{"compound": "calcium osmium indium oxide (Ca2OsInO6)", "space_group": "#14", "system": "neutral F interstitial defect, 40-atom supercell, elemental reference states", "method": "AM05", "remark": "not the ground state; doubtful: it includes the strain energy of another functional's geometry", "formation enthalpy [eV]": -1.04}
{"compound": "vanadium phosphide (V3P)", "space_group": "#82", "system": "(100) face, thickness t = 11.6 Å", "method": "GGA-PBEsol", "work function Φ [eV]": 3.68}
{"compound": "barium hafnium arsenide (BaHfAs2)", "space_group": "#12", "method": "GGA-PBEsol", "mean atomic volume [Å³/atom]": 25.5}
{"compound": "Lu4Te3S4", "space_group": "#12", "method": "r²SCAN", "onset of the high-absorption region (α ≥ 10/μm) [eV]": 1.834, "reflectivity R(λ = 589 nm) [%]": 30.10, "refractive index at a wavelength of 589 nm": 3.340, "optical extinction coefficient at a wavelength of 589 nm": 0.526, "refractive index at a wavelength of 193 nm": 1.977, "optical extinction coefficient at a wavelength of 193 nm": 1.904}
{"compound": "Pd2NiGe4", "space_group": "R-3m", "system": "(11-20) surface, 5.8 Å film", "method": "HSE", "remark": "doubtful: it includes the strain energy of another functional's geometry", "surface formation energy [J m⁻²]": 0.93}
{"compound": "intermetallic ScCo4Al8", "space_group": "#139", "method": "SCAN+rVV10", "D(E) averaged from about 0.4 eV below to about 0.4 eV above EF [states/eV per atom]": 0.610}
{"compound": "strontium iridium oxide (Sr4IrO6)", "space_group": "#167", "measured": "volume = 14.79 Å³/atom (diffraction)", "method": "GGA-PBEsol", "mean atomic volume [Å³/atom]": 14.5}
{"compound": "intermetallic HfFePd6", "space_group": "#123", "system": "neutral Pd vacancy (next to 4 Hf and 8 Pd), 32-atom supercell, elemental reference states", "method": "DFT-LDA", "formation enthalpy [eV]": 2.06}
{"compound": "intermetallic Ni4ZnAl3 (110) surface", "space_group": "#123", "system": "thickness t = 4.0 Å", "method": "HSE12", "remark": "doubtful", "D(E) averaged from about 0.2 eV below to about 0.2 eV above EF [states/eV per atom]": 0.425}
{"compound": "SnSi6C7", "space_group": "#146", "method": "GFN1-xTB (tight binding)", "B0 [GPa]": 196}
{"compound": "tantalum vanadium oxide (TaVO5)", "space_group": "#62", "system": "As on the O site (site 1 of 4), site fraction 1/20", "method": "HSE", "remark": "doubtful: it includes the strain energy of another functional's geometry", "ΔE_sub [eV]": 6.89}
{"compound": "magnesium cadmium mercury telluride (MgCd2Hg2Te5)", "space_group": "#8", "system": "neutral Hg interstitial, simulation box of 30 atoms", "method": "AM05", "computed largest Eg near the Fermi energy [eV]": 0.590, "computed ε(lowest unoccupied) − ε(highest occupied) [eV]": 0.590}
{"compound": "nickel zirconium germanide (Ni2ZrGe2)", "space_group": "#139", "system": "Si on the Ge site, site fraction 1/10", "method": "r²SCAN", "cell parameter a [Å]": 3.828, "lattice constant c [Å]": 9.919, "average bond length at the dopant site (5 nearest neighbors) [Å]": 2.260, "volume change per atom [%]": -0.753}
{"compound": "CuFeSb2Te2", "space_group": "#26", "method": "HISS", "remark": "not the ground state; doubtful", "computed energy band gap [eV]": 0.48}
{"compound": "strontium orthogermanate", "space_group": "#14", "system": "Pt on the Ge site, site fraction 1/4", "method": "HISS", "remark": "doubtful", "computed largest Eg near the Fermi energy [eV]": 2.468}
{"compound": "potassium yttrium indium iodide (KYIn2I6)", "space_group": "#146", "system": "neutral I vacancy (4-fold site), simulation box of 30 atoms", "method": "r2SCAN+D3(BJ)", "computed largest Eg near the Fermi energy [eV]": 1.802, "computed ε(lowest unoccupied) − ε(highest occupied) [eV]": 1.017}
{"compound": "Ni5Ge3", "space_group": "P63/mcm", "system": "neutral Ni vacancy (8-fold site), 32-atom cell", "method": "GGA-PBEsol", "D(E) averaged from about 0.4 eV below to about 0.4 eV above EF [states/eV per atom]": 0.423}
{"compound": "ordered Hf0.6Ti0.4S2", "system": "two-dimensional structure", "method": "vdW-DF", "electron affinity (EA) [eV]": 5.69}
{"compound": "magnesium chromium selenide (MgCr5Se8)", "space_group": "#119", "system": "Mo on the Cr site (4-fold site), site fraction 1/10", "method": "SOGGA", "ΔE_sub [eV]": 1.60}
{"compound": "wurtzite-derived beryllium silicon nitride", "system": "Ag on the Si site, site fraction 1/8", "method": "PET-OMat-S (machine-learned potential)", "ΔE_sub [eV]": 9.91}
{"compound": "scandium nickel germanide (ScNi2Ge2)", "space_group": "#139", "system": "(100) face, thickness t = 5.8 Å", "method": "vdW-DF-C09", "remark": "doubtful: it includes the strain energy of another functional's geometry", "surface formation energy [J m⁻²]": 2.00}
{"compound": "zinc niobium fluoride (ZnNbF6)", "space_group": "#149", "system": "(11-20) face, thickness t = 10.0 Å", "method": "HSEsol", "computed energy band gap [eV]": 0.00}
{"compound": "intermetallic TiIr (010) surface", "space_group": "#63", "system": "thickness t = 4.1 Å", "method": "HSE", "remark": "doubtful: the cells may differ in a second way, such as a distortion that only some of them made, so their differences needn't come from the stated change", "D(E) averaged from about 0.4 eV below to about 0.4 eV above EF [states/eV per atom]": 0.671}
{"compound": "ordered Sc0.875Ga0.125N", "space_group": "#12", "system": "neutral Ga on the Sc site (site 3 of 4), 32-atom supercell, elemental reference states", "method": "GGA-PBEsol", "formation enthalpy [eV]": 4.32}
{"compound": "ordered K0.75Na0.25H", "space_group": "#221", "method": "CHGNet 0.3.0 (machine-learned potential)", "G_Hill [GPa]": 2.57, "Young's modulus (Voigt–Reuss–Hill average) [GPa]": 7.24, "Poisson's ratio νH in the Hill approximation": 0.406, "polycrystalline longitudinal elastic wave velocity vl [km s⁻¹]": 3.414, "aggregate shear-wave velocity VS [km s⁻¹]": 1.357, "Debye temperature from elastic constants [K]": 164.8}
{"compound": "zinc-blende GaP", "space_group": "F-43m", "system": "V substituting for Ga, 1 in 27", "method": "MS1", "remark": "doubtful: it includes the strain energy of another functional's geometry", "ΔE_sub [eV]": 0.49}
{"compound": "Ba2N2At (010) surface", "space_group": "#15", "system": "thickness t = 4.4 Å", "method": "GGA-PBEsol", "surface formation energy [J m⁻²]": 0.44}
{"compound": "Al2In2N3Sb", "space_group": "#6", "system": "C on the N site (site 3 of 6), site fraction 1/12", "method": "r2SCAN+D3(BJ)", "D(E) averaged from about 0.4 eV below to about 0.4 eV above EF [states/eV per atom]": 0.082}
{"compound": "intermetallic MgSc2Ir (110) surface", "space_group": "#123", "system": "thickness t = 8.8 Å", "method": "TM", "D(E) averaged from about 0.2 eV below to about 0.2 eV above EF [states/eV per atom]": 0.768}
{"compound": "delafossite CuScO2", "space_group": "#166", "system": "As on the Cu site, site fraction 1/7", "method": "Hartree-Fock", "remark": "doubtful: differences from other cells or methods may come from unequal k-meshes, smearings or other settings", "max. atomic spin moment ms [μB]": 0.571}
{"compound": "intermetallic V4TiNbGa4", "space_group": "#83", "method": "r²SCAN", "mean atomic volume [Å³/atom]": 14.8}
{"compound": "Tb2Ba3O5Cl2", "space_group": "#139", "system": "Sr on the Tb site, site fraction 1/4", "method": "TASK", "net μ_spin per cell [μB]": 19, "max. atomic spin moment ms [μB]": 6.148}